First-principles data

At the DFT-r2SCAN level, BaNiSi (P4/nmm) shows a volume of 27.1 Å³/atom.
At the Stillinger-Weber (force field) level, ordered CdS0.75Te0.25 (R3m) shows a volume of 26.9 Å³/atom.
According to MACE-MPA-0 (machine-learned potential), Al8RhCo5Mn2 (I4/mmm) has a volume of 12.2 Å³/atom.
According to Stillinger-Weber (force field), ordered Hg0.25Zn0.75S0.25Se0.75 (Cm) has a volume of 23.3 Å³/atom.
According to DFT-HSE06, RhLiNa2H6 (Fm-3m) has a volume of 9.4 Å³/atom.
According to GAM, ordered Rb0.5Na0.5Mg0.5Cd0.5Bi (Pmm2) has a volume of 37.6 Å³/atom.
At the DFT-PBEsol level, Fe4MoHf5 (P4/mmm) shows a volume of 15.5 Å³/atom.
At the DFT-PBEsol level, PdSc3Ge3 (C2/m) shows a volume of 18.0 Å³/atom.
According to BEEF-vdW, Pd4Os3 (C2/m) has a volume of 15.0 Å³/atom.
At the PET-OMat-S (machine-learned potential) level, Sc2C (R-3m) shows a volume of 17.8 Å³/atom.
At the DFT (LDA) level, AuAgK2SeS (Cm) shows a volume of 24.3 Å³/atom.
According to PET-OMat-S (machine-learned potential), CaPdAs (Amm2) has a volume of 21.5 Å³/atom.
At the DFT-PBEsol level, Ca4Mg6Zn3In (P1) shows a volume of 24.4 Å³/atom.
According to DFT-PBEsol, NiPt2PdGe2 (P3m1) has a volume of 14.7 Å³/atom.
Measurements on NiSi (Pnma) find a volume of 12.15 Å³/atom (diffraction). At the SevenNet-0 (machine-learned potential) level, NiSi (Pmmn) (remark: doubtful: it relaxed to a cell whose proportions differ from the given one's by over 8%) shows a volume of 11.7 Å³/atom.
At the DFT-r2SCAN level, Au2CaSiSe4 (I222) shows a volume of 26.5 Å³/atom.